When monoclinic Pt3Al4 (C2/m) is calculated with DFT-PBE, the computed band gap is 0.00 eV.

We ran HSE06@PBE on tetragonal HfSnSi2O8 (I-4m2) (-3.6% biaxial strain in the (001) plane) and found that its computed band gap is 4.90 eV.

We ran rSCAN on trigonal InSn (P3m1) and found that its computed band gap is 0.00 eV. As measured, InSn (phase not stated) has a band gap of 0 eV (a metal, no gap).

When orthorhombic CoAgSn2 (Pmn21) is calculated with DFT-r2SCAN, the computed band gap is 0.00 eV.

When trigonal InGaN2 (P3m1) (+1.5% biaxial strain in the (0001) plane, other dimensions held) is calculated with HSE06@PBE, the computed band gap is 1.37 eV. As measured, In0.5Ga0.5N (alloy, wurtzite, P63mc) has a band gap of 1.75 eV (film, 295 K, optical absorption).

We ran PBEsol+D3(BJ) on NaN3 (C2/m) (at 3 GPa) and found that its computed band gap is 4.20 eV.

When BaSrZr2O6 (Amm2) (+4.5% biaxial strain in the (001) plane) is calculated with HSE06@PBE, the computed band gap is 4.58 eV.

We ran WC on LiNbO3 (R3m) and found that its computed band gap is 2.78 eV. In the lab, LiNbO3 (trigonal, R3c) shows a band gap of 4.0 eV.

When BaHfS3 (P4mm) is calculated with GW (G0W0 from PBE), the computed band gap is 1.33 eV.

We ran GW (G0W0 from PBE) on rock-salt magnesium oxide and found that its computed band gap is 7.22 eV. In experiments on it, the band gap is 8.0 eV (rock-salt, approximate value).

We ran GW (G0W0 from LDA) on tetragonal perovskite barium titanate and found that its computed band gap is 3.40 eV. Experimentally, it has a band gap of 3.25 eV.

We ran DFT-r2SCAN on orthorhombic iron(III) niobate (Cmmm) and found that its computed band gap is 1.35 eV. Experimentally, FeNbO4 (phase not stated) has a band gap of 2.05 eV (indirect, photoelectrolysis quantum efficiency).